Formula	Space group	System	Functional	Remark	Result	expt.
CrAlO2Cl2	Pmm2, no. 25	cobalt substitutional on chromium, 1 in 4	rev-vdW-DF2	-	net magnetic moment of the simulation cell (spin only) 11 μB; highest spin magnetic moment among all atomic sites 2.657 μB	-
zinc blende aluminum nitride	-	neutral interstitial nitrogen, 54-atom cell	DFT (PBE)	-	net magnetic moment of the simulation cell (spin only) 1 μB; highest spin magnetic moment among all atomic sites 0.319 μB	-
Ni2B	I4/mcm	(100) surface, 4.9 Å film	WC	-	D(E) averaged from about 0.2 eV below to about 0.2 eV above E_F 0.605 states/eV per atom	-
La2NiSi3	P-6m2, no. 187	(11-20) surface, 4.0 Å film	DFT (PBE)	doubtful: it includes the strain energy of another functional's geometry	E_surf 1.13 J m⁻²	-
Cs3RbPd2Bi2As2	Amm2	-	DFT (PBE)	-	ρ_calc 5.398 g/cc; avg. NN distance r_NN 3.018 angstrom; a 6.656 angstrom; length of lattice vector b 7.314 angstrom; c lattice constant 15.98 angstrom; mean interatomic distance between cesium and its 2 nearest neighbouring atoms 3.705 angstrom	-
Ga2AlAs3	I-4m2	(100) surface, 8.1 Å film	HSEsol	-	theoretical band gap E_g 1.75 eV	-
orthorhombic nickel germanide	Pnma, no. 62	-	DFT (PBEsol)	-	a 5.321 angstrom; length of lattice vector b 3.433 angstrom; c lattice constant 5.739 angstrom; ρ_calc 8.321 g/cc; avg. NN distance r_NN 2.322 angstrom; minimum atomic pair distance r_min 2.322 angstrom	a = 5.381, b = 3.428, c = 5.811 Å (on the paper's own axes)
CsKS	F-43m, no. 216	(1 1 0) surface, 13.7 Å film	r2SCAN meta-GGA	doubtful: it includes the strain energy of another functional's geometry	E_surf 0.20 J m⁻²	-
GeSi5N8	Pm, no. 6	-	DFT (PBEsol)	-	a 7.676 angstrom; length of lattice vector b 2.938 angstrom; c lattice constant 7.703 angstrom	-
YNbO4	P2/c	-	DFT (PBE)	doubtful: it includes the strain energy of another functional's geometry	ΔH_f -3.23 eV atom⁻¹	-
MgCdGa2Al2O8	Imm2	neutral Mg-on-Al antisite, 28-atom cell	WC	-	net magnetic moment of the simulation cell (spin only) 1 μB; highest spin magnetic moment among all atomic sites 0.133 μB	-
BiSbSeTe2	P2/m, no. 10	2D sheet, 1 layer	PBE+D3	-	theoretical direct band gap 1.009 eV	-